Computed values

Calculations on ordered W<sub>0.6</sub>Mo<sub>0.4</sub>Cl<sub>3</sub> (space group No. 12) with r²SCAN+U+rVV10 yield a volume of 24 Å³ per atom.
With PBE, we obtain for Ti<sub>2</sub>AlB<sub>2</sub> (space group No. 187) a volume of 12 Å³ per atom.
Calculations on Mn2Ni5Pd (space group I4/mmm) with r²SCAN+rVV10 yield a volume of 12 Å³ per atom.
Calculations on CaLaRe4Si4C2 (space group P4/mmm) with r2SCAN yield a volume of 15 Å³ per atom.
With HSE06, we obtain for CoTiAs<sub>2</sub>O<sub>6</sub> (space group No. 122) a volume of 15 Å³ per atom.
Calculations on PrZn<sub>3</sub>As<sub>3</sub> (space group No. 194) with PBE yield a volume of 23 Å³ per atom.
Calculations on RbPbO2 (space group R-3m) with r2SCAN yield a volume of 18 Å³ per atom.
With r²SCAN+U, we obtain for Li<sub>2</sub>CaTiO<sub>4</sub> (space group No. 31) a volume of 12 Å³ per atom.
Calculations on PN<sub>3</sub>S<sub>2</sub>Cl<sub>2</sub>F<sub>2</sub> (space group No. 1) with r²SCAN+D4 yield a volume of 19 Å³ per atom.
Measurements on HfNBr (Pmmn) find a volume of 21.12 Å³/atom (diffraction). Calculations on alpha-hafnium nitride bromide with r²SCAN+D4 yield a volume of 21 Å³ per atom.
In the lab, KCuO2 (Cmcm) shows a volume of 17.33 Å³/atom (diffraction). Calculations on KCuO<sub>2</sub> (potassium cuprate(III)) (space group No. 63) with r²SCANh yield a volume of 17 Å³ per atom.
With r2SCAN, we obtain for KMoF4 (space group Fdd2) a volume of 15 Å³ per atom.
Calculations on GdPd<sub>7</sub>B<sub>2</sub> (space group No. 225) with r2SCAN yield a volume of 15 Å³ per atom.
Calculations on Rb<sub>2</sub>Ti<sub>2</sub>O<sub>5</sub> (rubidium dititanate) (space group No. 12) with r²SCAN+U yield a volume of 17 Å³ per atom.
With r2SCAN, we obtain for CoOsBe (space group Imma) a volume of 10 Å³ per atom.
Calculations on Cu4TiTe4 (space group P-43m) with r2SCAN yield a volume of 24 Å³ per atom.